Within r2SCAN, C1 Nb1 Si1 W1 (R3m) is found to have a V/N of 13.6 Å3/atom.
Ba2 O6 Pb1 Zr1 (P4/mmm) (pressure: 2.5 GPa) was studied in PET-OMAD-S (machine-learned potential), where its V/N equals 14.9 Å3/atom.
IrPtGeSi (Pm) (+0.5% biaxial strain in the (010) plane) was studied in PET-OMat-S (machine-learned potential), where its V/N equals 15.7 Å3/atom.
Within PBE, Ge1 O8 Sn3 (Immm) is found to have a V/N of 11.8 Å3/atom.
Mo1 S8 V1 W2 (Pmm2) (-2% [001] uniaxial strain) was studied in PBE+D3(BJ), where its V/N equals 16.8 Å3/atom.
BST50 (BaSrTi2O6) (I4mm) was studied in PBEsol, where its V/N equals 12.3 Å3/atom.
Within LDA, Al3 In1 (Pm-3m) (-0.75% equibiaxial strain in (111)) is found to have a V/N of 18.0 Å3/atom.
Within PBEsol, wurtzite cadmium sulphide (P6_3mc) is found to have a V/N of 24.8 Å3/atom. In experiments on CdS (P63mc), the volume is 25.12 Å³/atom (diffraction).
Within revTPSS, PbTiO2Se (Pmm2) is found to have a V/N of 17.7 Å3/atom.
Within r2SCAN, NaSnP (P63mc) is found to have a V/N of 25.6 Å3/atom.
Within PET-OMat-S (machine-learned potential), Pb4 S1 Se2 Te1 (R3m) is found to have a V/N of 30.5 Å3/atom.
Within WC, zincblende aluminium phosphide (pressure: 3 GPa) is found to have a V/N of 20.1 Å3/atom.
Within EAM (force field), palladium (Pd) (Fm-3m) is found to have a V/N of 14.7 Å3/atom. Experimentally, it has a volume of 14.71 Å³/atom (diffraction).
Within CHGNet 0.3.0 (machine-learned potential), tetragonal SrC2 (I4/mmm) is found to have a V/N of 19.2 Å3/atom. In the lab, it shows a volume of 19.09 Å³/atom (diffraction).
Ag1 Al1 S1 Se1 (R3m) (+3% equibiaxial strain in (0001)) was studied in r2SCAN+D3(BJ), where its V/N equals 23.7 Å3/atom.
Within r2SCAN, CuAu-ordered AlGaAs2 (-0.5% [100] uniaxial strain) is found to have a V/N of 22.8 Å3/atom.
Fe1 Se4 Ta1 (P-6m2) (nonmagnetic calculation) was studied in r2SCAN+rVV10, where its V/N equals 20.3 Å3/atom.
yttrium niobate (YNbO4) (P-4m2) was studied in PBE, where its V/N equals 11.7 Å3/atom. Experimentally, YNbO4 (C2/c) has a volume of 12.36 Å³/atom (diffraction).
Within PBEsol, BTO (BaTiO3) (C222_1) is found to have a V/N of 13.0 Å3/atom. When BaTiO3 (R3m) is measured, the volume is 12.84 Å³/atom (diffraction).
Within PBEsol, CaCu5-type lanthanum pentanickel (P6/mmm) is found to have a V/N of 13.7 Å3/atom. As measured, it has a volume of 14.42 Å³/atom (diffraction).
Within PBE, InGaPAs (I212121) is found to have a V/N of 25.4 Å3/atom.
Co2 Cu1 (P-3m1) was studied in MEAM (force field), where its V/N equals 11.4 Å3/atom.
LiBaH3 (Pm-3m) was studied in PBE, where its V/N equals 13.1 Å3/atom.
Within PET-OMat-S (machine-learned potential), hcp cobalt (P6_3/mmc) is found to have a V/N of 10.8 Å3/atom. As measured, it has a volume of 11.08 Å³/atom (diffraction).
Within MACE-MPA-0 (machine-learned potential), rocksalt strontium selenide is found to have a V/N of 31.2 Å3/atom. Experiment gives SrSe (Fm-3m) a volume of 30.23 Å³/atom (diffraction).
Within r2SCAN, CaFe2Si4O12 (C2) (remark: not the ground state) is found to have a V/N of 11.3 Å3/atom.
Hf1 O6 Sn1 Sr2 (I4/m) was studied in SevenNet-0+D3(BJ) (machine-learned potential), where its V/N equals 13.6 Å3/atom.
Within PET-OMAD-S (machine-learned potential), Al5 As2 Ga1 N4 (P3m1) is found to have a V/N of 14.0 Å3/atom.
Within PBEsol, InGaAlSb3 (P3m1) is found to have a V/N of 30.7 Å3/atom.
Within PBE, Al1 Co2 Ni1 (Pmmm) is found to have a V/N of 11.4 Å3/atom.
Ag5 Cu1 Sn2 (Pmm2) (-2% equibiaxial strain in (100)) was studied in PET-OMAD-S (machine-learned potential), where its V/N equals 17.1 Å3/atom.
Ag1 W3 (P2/m) was studied in MACE-MPA-0 (machine-learned potential), where its V/N equals 16.1 Å3/atom.